Computed values

Compound  Space group  System  Theory  Remark  Result  experimental value
VTa₂CN₂  Amm2, no. 38  -  PET-MAD-S 1.6 (machine-learned potential)  -  minimum optical phonon frequency ω_min at the Γ point (imaginary modes negative) 178.7 cm^-1  -
MoHfSi₂C₄  P3m1, no. 156  -  PET-OMat-S (machine-learned potential)  -  formation energy from the elements 0.1 eV atom⁻¹  -
Mg3Sb2  P-3m1  on the lattice of Mg3Bi2  PBE  doubtful: the gap is so narrow that the bands may be crossed or inverted  calculated bandgap 0.0 eV  unstrained Mg3Sb2 (hexagonal, P-3m1): band gap 0.82 eV
TaWAs2  Pmm2  -2.4% biaxial strain in the (100) plane  r2SCAN  -  largest W–ligand distance in the first coordination shell 2.551 angstrom; strain component in the direction normal to (100) 2.287 %  -
Mg2SSe  P4/mmm  +1.5% uniaxial strain along [110]  PBEsol  -  minimum optical phonon frequency ω_min at the Γ point (imaginary modes negative) 84.01 cm^-1  -
titanium oxide TiO₂  -  atomically thin sheet  TPSS  -  ionization potential 8.4 eV  -
hafnium zirconium titanium oxide HfZr₂TiO₈  P4̄2m, no. 111  -  PW91  -  calculated lowest direct band-gap energy E_dir 3.454 eV  -
zinc-blende NbN  F4̄3m, no. 216  -  PBE  doubtful: it includes the strain energy of another functional's geometry  formation energy from the elements -0.7 eV atom⁻¹  NbN (ε, hexagonal, P63/mmc): formation enthalpy -236.6 kJ/mol
intermetallic Ta₂MoCd  Fm3̄m, no. 225  -  PBEsol  without LO-TO splitting  highest phonon wavenumber at q = 0 (without LO–TO splitting) 194 cm^-1  -
ordered AlP₀.₅As₀.₅  R3m, no. 160  -  LDA  -  electron band mass 0.31 mₑ  -
goethite (HFeO₂)  Pnma, no. 62  (010) biaxial strain, ε = +3%  SevenNet-0 (machine-learned potential)  -  volume per atom 9 Å3/atom  unstrained HFeO2 (Pnma): volume 8.63 Å³/atom (273 K, diffraction)
L10 NiFe  P4/mmm  -4.5% biaxial strain in the (001) plane  PBEsol  -  volume per atom 10 Å3/atom  unstrained NiFe (P4/mmm): volume 11.49 Å³/atom (diffraction)